1. tetragonal Hf$_4$CN$_2$ (I4/mmm, No. 139): PET-MAD-S 1.6 (machine-learned potential) formation enthalpy -1.5 eV/atom
2. monoclinic Fe$_4$PtNi$_5$ (P2/m, No. 10): EAM (force field) B$_0$ 159 GPa
3. cubic Ni$_7$Pt (Fm$\bar{3}$m, No. 225): DFT (PBE) lattice constant a 7.183 Å, theoretical density 10.86 g/cm^3, mean nearest-neighbour distance 2.540 Å
4. trigonal ScCoTeSe (P3m1, No. 156): r2SCAN meta-GGA (remark: doubtful: it includes the strain energy of another functional's geometry) formation enthalpy -0.8 eV/atom
5. monoclinic SnReSe$_4$ (P2/m, No. 10), P = 1.5 GPa: LDA (VWN) magnetic moment per atom 0.0 μB/atom
6. orthorhombic Sb$_2$Ga$_2$P$_3$Cl$_3$ (Pmm2, No. 25): SevenNet-l3i5 (machine-learned potential) average volume per atom 24 Å^3/atom
7. rhombohedral silver tantalate (AgTaO$_3$) (R$\bar{3}$c, No. 167): DFT (PBEsol) average volume per atom 12 Å^3/atom; vs experiment: AgTaO3 (R3c): volume 12.10 Å³/atom (diffraction)
8. Sc2GaAlO6 (P-6m2), -0.8% uniaxial strain along [0001]: DFT (PBEsol) mean transverse strain ε$_{trans}$ 0.249 %
9. cubic ordered Rb$_{0.5}$Li$_{0.5}$TaO$_3$ (Fm$\bar{3}$m, No. 225), P = 5 GPa: AM05 average volume per atom 12 Å^3/atom
10. orthorhombic ordered Ge$_{0.5}$Si$_{0.5}$O$_2$ (Cmmm, No. 65), ε_[001] = -1.2%, uniaxial: revPBE theoretical minimum direct band gap 3.333 eV
11. In3BP4 (P-43m): DFT (PBE) theoretical E$_g$ 0.5 eV
12. trigonal Na$_6$Ti$_2$CrF$_{18}$ (P321, No. 150): r2SCAN meta-GGA maximum local spin moment 1.950 μ_B
13. rhombohedral ordered Ga$_{0.5}$Al$_{0.5}$N (R3m, No. 160): r²SCAN+rVV10 (remark: doubtful: it includes the strain energy of another functional's geometry) formation enthalpy -1.2 eV/atom
14. wurtzite ZnO (P63mc): HSE06 hybrid DFT theoretical E$_g$ 2.5 eV; vs experiment: band gap 3.2 eV (300 K)
15. orthorhombic copper selenophosphate (Cu$_3$PSe$_4$) (Pmn2$_1$, No. 31), under biaxial strain of -0.5% in the (100) plane: PBE+D3 theoretical minimum direct band gap 0.235 eV; vs experiment: unstrained Cu3PSe4 (Pmn21): band gap 1.35 eV (optical band gap)
16. monoclinic ScGaO$_3$ (C2/m, No. 12): MACE-MPA-0 (machine-learned potential) B$_0$ 149 GPa
17. BAlAsSb (Pmm2): DFT (PBEsol) formation enthalpy 0.2 eV/atom
18. hexagonal gallium antimonide (GaSb) (P6/mmm, No. 191): DFT (PBEsol) average DOS within approximately ±0.2 eV of the Fermi level 0.461 states/eV per atom, ⟨v$_F$⟩ 11.61 10⁵ m/s
19. In6GaAlN8 (P3m1): GFN1-xTB (tight binding) (remark: without LO-TO splitting) highest Γ-point phonon frequency 490 cm^-1
20. tetragonal KRbSeBr$_6$ (P4/nmm, No. 129): B3LYP (remark: doubtful: it includes the strain energy of another functional's geometry) energy relative to the I$\bar{4}$m2 ordering -0.635 meV per atom
21. ZrSnSe$_4$, 2D sheet: r2SCAN meta-GGA work function φ 6.0 eV
22. monoclinic AlB$_2$N$_2$P (Cm, No. 8), under biaxial strain of -0.5% in the (001) plane: PBE+D3(BJ) average volume per atom 11 Å^3/atom
23. tetragonal SrPbO$_2$ (P4/mmm, No. 123): DFT-LDA theoretical minimum direct band gap 0.176 eV
24. RuGe (P63/mmc), started as NiAs type: DFT (PBE) formation enthalpy -0.1 eV/atom